| compound | symmetry | system | functional | remark | result | experimental value |
|---|---|---|---|---|---|---|
| As1 Ga1 | - | +3% [110] uniaxial strain | RPBE | - | ΔE vs. the undeformed cell 7.835 meV atom⁻¹; uniaxial stress (tension positive) 2.654 GPa | - |
| 1T-SnSe2 | P-3m1 | - | DFT (LDA) | - | cell volume per atom 24.4 Å^3/atom | volume 25.64 Å³/atom (diffraction) |
| As1 Ga2 Sb1 | No. 156 | - | DFT (PBE) | - | cell volume per atom 26.9 Å^3/atom | - |
| Nb1 Si4 Ta3 | No. 47 | at 20 gigapascals | PET-OMAD-S (machine-learned potential) | - | cell volume per atom 14.0 Å^3/atom | - |
| TaNb5N6 | P-62m | -1.6% biaxial strain in the (0001) plane | DFT (r2SCAN) | - | electronic DOS in a window of about ±0.4 eV centered on the Fermi energy 0.163 states/eV per atom | - |
| Sc2 Sn1 Te4 | No. 166 | - | DFT (LDA) | - | single-crystal elastic constant C44 16.03 GPa; Poisson's ratio (Hill) 0.265 | - |
| C1 N1 Nb1 Ta1 | No. 8 | -2.4% [010] uniaxial strain | DFT (LDA) | - | electronic DOS in a window of about ±0.4 eV centered on the Fermi energy 0.379 states/eV per atom | - |
| Ge1 Pt4 Si1 | No. 12 | - | MACE-MPA-0 (machine-learned potential) | - | G_VRH 34.16 GPa; VRH Young's modulus 95.58 GPa; Poisson's ratio (Hill) 0.399; longitudinal acoustic velocity (polycrystalline average) 3.631 km s⁻¹; S-wave velocity of the polycrystalline material 1.488 km s⁻¹; θD from the mean sound velocity 199.8 K | - |
| c-BP | - | - | HSE06@PBE | - | calculated Eg 1.98 eV | band gap 2.0 eV (zinc blende) |
| Ge1 Si1 | No. 51 | - | DFT (PBEsol) | - | calculated Eg 0.27 eV | Si0.5Ge0.5 (alloy, amorphous): optical gap 1.45 eV (film, hydrogenated a-Si,Ge:H, about 50 at.% Ge, glow discharge, Tauc plot) |
| Co1 Fe1 Ni1 Pt1 | No. 47 | -1.5% [010] uniaxial strain | DFT (PBEsol) | - | maximum local spin moment 2.838 μ_B; ΔE vs. the undeformed cell 1.556 meV atom⁻¹; uniaxial stress (tension positive) -2.602 GPa | - |
| MgCdSe2 | R3m | - | HSE06@PBE | - | calculated minimum direct band gap 2.065 eV | - |
| Cu6 Ga1 Sn1 | No. 25 | biaxially strained by +1.6% in the (001) plane, cell otherwise fixed | PET-OMAD-S (machine-learned potential) | - | ΔE vs. the undeformed cell 5.496 meV atom⁻¹; average of the two in-plane principal stresses (tension taken as positive) 4.082 GPa | - |
| La1 O6 Sc2 Y1 | No. 225 | - | MACE-MPA-0 (machine-learned potential) | without LO-TO splitting | highest phonon wavenumber at q = 0 (without LO–TO splitting) 830 cm^-1 | - |
| Ti2Ga | P63/mmc | - | DFT (PBE) | without LO-TO splitting | highest phonon wavenumber at q = 0 (without LO–TO splitting) 296 cm^-1 | - |
| Mo1 S4 W1 | - | 2D form, uniaxially strained in-plane by +2%, normal to a shortest lattice vector | DFT (PBEsol) | - | ΔE vs. the undeformed cell 4.620 meV atom⁻¹; σ2D (uniaxial, tensile positive) 2.654 N/m | - |